We ran DFT-LDA on Cr5Fe intermetallic [No. 65] (remark: doubtful: it includes the strain energy of another functional's geometry) and found that its formation enthalpy is 0.3 eV/atom.

When HgBeGe2P4 [No. 82] is calculated with GGA-PBEsol, the formation enthalpy is -0.1 eV/atom.

We ran HSE on MnPtSe4 [C2/m] and found that its maximum atom-resolved spin moment is 3.820 μB.

We ran r²SCAN on Ge6SSe3Te2 [No. 156] (under biaxial strain of +3% in the (0001) plane) and found that its hole conductivity effective mass (directional harmonic mean) is 0.178 mₑ, its elastic strain energy is 12.36 meV per atom and its average in-plane stress (tensile positive) is 2.700 GPa.

When the copper bismuth oxide CuBiO2 [No. 11] (under biaxial strain of -1.5% in the (001) plane) is calculated with GGA-PBEsol, the lowest zone-centre optic mode frequency (negative when imaginary) is 68.03 cm-1.

We ran r²SCAN on MgSiB4 [No. 191] and found that its volume is 9 A^3/atom.

We ran HSE on Hg3Mg4S6Se [No. 160] and found that its computed minimum direct energy gap is 1.525 eV.

We ran GAM on CoNi5Al [I4mm] (on the lattice of CoCu5Al) and found that its density of states within about 0.2 eV of the Fermi energy is 1.380 states/eV per atom, its degree of spin polarisation around E_F is -73.94 % and its maximum atom-resolved spin moment is 1.982 μB.

We ran r²SCAN on the thorium thallium copper selenide ThTlCuSe3 [No. 63] and found that its volume is 28 A^3/atom. Experiment gives ThTlCuSe3 (Cmcm) a volume of 26.79 Å³/atom (100 K, diffraction).

When Ac2CrAlO6 [P4/mmm] is calculated with r2SCAN+rVV10 (remark: not the ground state), the effective mass of electrons is 0.73 mₑ.

When Pb4CaTe5 [R-3m] is calculated with SevenNet-l3i5 (machine-learned potential), the compression modulus is 36 GPa.

We ran r²SCAN on SrGeF [R-3m] and found that its volume is 21 A^3/atom.

When ordered CdS0.4Se0.6 [No. 139] (uniaxial strain ∥ [001]: -1.2%) is calculated with r²SCAN, the ⟨ε_⊥⟩ is 0.340 %.

When Ti4PtS10 [C2/m] is calculated with evGW@r2SCAN, the computed minimum direct energy gap is 1.369 eV.

When In2Rh intermetallic [No. 140] is calculated with r²SCAN, the formation enthalpy is -0.4 eV/atom.

We ran TM on AuSn4 intermetallic [No. 88] and found that its formation enthalpy is -0.1 eV/atom. In experiments on AuSn4 (phase not stated), the formation enthalpy is -9.25 kcal/mol, or -0.0802 eV/atom (298.15 K).